First-principles data

Task: estimate the r2SCAN+rVV10 result for a neutral Mo-on-Te antisite (site 4 of 6) in TiMo3S2Te6 (P3m1) (36-atom cell).
Answer: D(E) averaged from about 0.4 eV below to about 0.4 eV above E$_F$ 0.412 states/eV per atom

Q: What does HISS give for the (100) surface of Sr$_2$Ir$_2$Sn (C2/c, monoclinic) (9.9 Å thick)?
A: The theoretical VBM–CBM gap is 0.00 eV.

Q: What does r2SCAN+rVV10 give for the (11-20) surface of MgLaPt$_4$Al$_2$ (R-3m, rhombohedral) (4.3 Å thick) (remark: doubtful)?
A: The D(E) averaged from about 0.2 eV below to about 0.2 eV above E$_F$ is 0.456 states/eV per atom.

Q: What does r2SCAN+SOC give for the neutral rhodium vacancy ($\mathrm{V_{Rh}}$) (site 2 of 4) in Ta$_2$MoRh$_9$ (P4/mmm, tetragonal) (48-atom supercell)?
A: The D(E) averaged from about 0.4 eV below to about 0.4 eV above E$_F$ is 0.614 states/eV per atom.

Task: estimate the HSE06 result for the (110) surface of Ba2Zr3O8 (C2/m) (5.7 Å film).
Answer: theoretical minimum direct energy gap 4.926 eV

Q: What does LDA give for the (001) surface of Sc$_2$SiSe (Cmcm, orthorhombic) (3.7 Å thick)?
A: The work function is 3.52 eV.

Q: What does BLYP give for the (111) surface of Mg$_2$RuH$_6$ (Fm-3m, cubic) (15.2 Å thick)?
A: The E$_{vac}$ − E$_{CBM}$ is 1.83 eV.

Q: What does mBEEF give for a neutral antimony interstitial ($\mathrm{Sb_{i}}$) in InSbCl$_6$ (P312, trigonal) (24-atom supercell) (remark: doubtful)?
A: The net magnetic moment of the simulation cell (spin only) is 0.333 μB and the maximum local spin moment is 0.062 μB.

Q: What does r2SCAN+rVV10 give for a neutral francium interstitial ($\mathrm{Fr_{i}}$) in FrK$_2$NbO$_4$ (I-42m, tetragonal) (relative to the pure elements, supercell of 32 atoms)?
A: The formation enthalpy is 3.31 eV.

Q: What does PBEsol+DMFT give for α-NiMoO$_4$?
A: The largest persistent d-electron local moment in the paramagnet is 1.843 μB and the largest instantaneous d-shell magnetic moment is 1.894 μB.

Task: estimate the HSE06 result for neutral phosphorus on the indium site ($\mathrm{P_{In}}$) (site 2 of 2) in In$_3$AlP$_2$As$_2$ (C2, monoclinic) (32-atom supercell).
Answer: theoretical electronic gap between occupied and empty levels 0.000 eV and maximum local spin moment 0.000 μB

Q: What does HSE06 give for the (010) surface of YSbS3 (P21/m) (6.1 Å film)?
A: The theoretical VBM–CBM gap is 1.87 eV.

Q: What does HSE06+D3(BJ) give for Zr$_2$TiS$_2$Se$_4$ (P3m1, trigonal)?
A: The theoretical maximum bandgap in the neighbourhood of the Fermi energy is 0.677 eV and the theoretical electronic gap between occupied and empty levels is 0.677 eV.

Task: estimate the TM result for the (010) surface of LaTaN$_2$O (Pbcm, orthorhombic) (5.6 Å thick).
Answer: E$_{vac}$ − E$_{CBM}$ 2.23 eV

Q: What does SCAN+rVV10 give for the (100) surface of Pt$_2$AgZn$_2$ (P4/mbm, tetragonal) (3.7 Å thick)?
A: The work function is 4.99 eV.

Task: estimate the r2SCAN result for Se substituting for O (site 2 of 4) in Bi2Al4O9 (Pbam) (1 in 18).
Answer: length of lattice vector a 7.634 Å, unit cell dimension b 8.483 Å, c-axis lattice parameter 5.847 Å, average bond length at the dopant site (2 nearest neighbors) 2.462 Å and relative change in volume per atom 5.694 %

Q: What does LDA give for the (110) surface of Ta$_2$Mo (I4/mmm, tetragonal) (4.5 Å thick) (remark: doubtful)?
A: The D(E) averaged from about 0.2 eV below to about 0.2 eV above E$_F$ is 1.318 states/eV per atom.

Task: estimate the PBEsol result for iridium replacing magnesium ($\mathrm{Ir_{Mg}}$) in ilmenite MgTiO$_3$ (1/8 substitution) (remark: doubtful).
Answer: net magnetic moment of the simulation cell (spin only) 0.483 μB and maximum local spin moment 0.102 μB

Task: estimate the ωB97X result for Mn2Ga2S5 (P-3m1) (remark: not the ground state).
Answer: theoretical maximum bandgap in the neighbourhood of the Fermi energy 5.759 eV, theoretical electronic gap between occupied and empty levels 5.759 eV and maximum local spin moment 4.504 μB
When it is measured, the band gap is 1.58 eV (powder, diffuse reflectance).

Q: What does PBEsol give for the (110) surface of Ni$_3$Fe (P4/mmm, tetragonal) (3.5 Å thick)?
A: The D(E) averaged from about 0.2 eV below to about 0.2 eV above E$_F$ is 1.385 states/eV per atom, the near-E$_F$ spin polarization is -71.02 % and the maximum local spin moment is 2.973 μB.

Q: What does HSE06 give for the (010) surface of CaBiO$_2$Cl (P2$_1$/m, monoclinic) (4.1 Å thick)?
A: The E$_{vac}$ − E$_{CBM}$ is 2.59 eV.

Task: estimate the r2SCAN result for Ba$_2$Cu$_2$O$_3$ (C2/m, monoclinic) (remark: doubtful).
Answer: harmonic mean of the directional hole effective masses 3.946 m_0

Task: estimate the HSE06+D3(BJ) result for Cl substituting for Br (site 2 of 2) in Te2Br (Pnma) (1 in 16).
Answer: substitution energy E$_{sub}$ -0.06 eV

Task: estimate the PBEsol result for the (11-20) surface of CoOsF$_6$ (R-3, rhombohedral) (10.4 Å thick).
Answer: surface energy σ 0.91 J/m^2

Q: What does r2SCAN+SOC give for phosphorus replacing antimony ($\mathrm{P_{Sb}}$) in enargite-type Cu$_3$SbS$_4$ (1/4 substitution)?
A: The D(E) averaged from about 0.4 eV below to about 0.4 eV above E$_F$ is 0.148 states/eV per atom.

Q: What does r2SCAN give for a neutral Sn vacancy (next to 2 Ge and 2 Sn) in Si2GeSn (Pmm2) (32-atom cell, from the pure elements)?
A: The formation enthalpy is 0.65 eV.

Q: What does r2SCAN give for magnesium replacing tin ($\mathrm{Mg_{Sn}}$) in Cu$_3$Sn (P6$_3$/mmc, hexagonal) (1/6 substitution)?
A: The length of lattice vector a is 5.470 Å, the c-axis lattice parameter is 4.281 Å, the average bond length at the dopant site (12 nearest neighbors) is 2.708 Å and the relative change in volume per atom is -1.208 %.

Task: estimate the AK13 result for arsenic replacing tin ($\mathrm{As_{Sn}}$) in SnC$_2$O$_4$ (C2/c, monoclinic) (1/6 substitution).
Answer: net magnetic moment of the simulation cell (spin only) 1 μB and maximum local spin moment 0.093 μB

Q: What does PBEsol give for aluminum replacing zinc ($\mathrm{Al_{Zn}}$) in CaScZn$_4$ (F-43m, cubic) (1/16 substitution)?
A: The D(E) averaged from about 0.4 eV below to about 0.4 eV above E$_F$ is 0.565 states/eV per atom.

Task: estimate the r2SCAN result for sodium replacing strontium ($\mathrm{Na_{Sr}}$) in SrY$_2$O$_4$ (Cmcm, orthorhombic) (1/4 substitution).
Answer: net magnetic moment of the simulation cell (spin only) 1 μB and maximum local spin moment 0.135 μB

Q: What does r2SCAN give for lithium replacing zinc ($\mathrm{Li_{Zn}}$) (site 2 of 3) in Ca$_2$Pt$_3$PdZn$_4$ (P-4m2, tetragonal) (1/16 substitution)?
A: The length of lattice vector a is 4.154 Å, the c-axis lattice parameter is 10.65 Å, the average bond length at the dopant site (4 nearest neighbors) is 2.578 Å and the relative change in volume per atom is -0.222 %.

Q: What does r2SCAN+rVV10 give for zinc replacing silicon ($\mathrm{Zn_{Si}}$) (next to 2 Si and 6 Zr) in ZrSi$_2$ (C2/c, monoclinic) (1/20 substitution)?
A: The D(E) averaged from about 0.4 eV below to about 0.4 eV above E$_F$ is 0.194 states/eV per atom.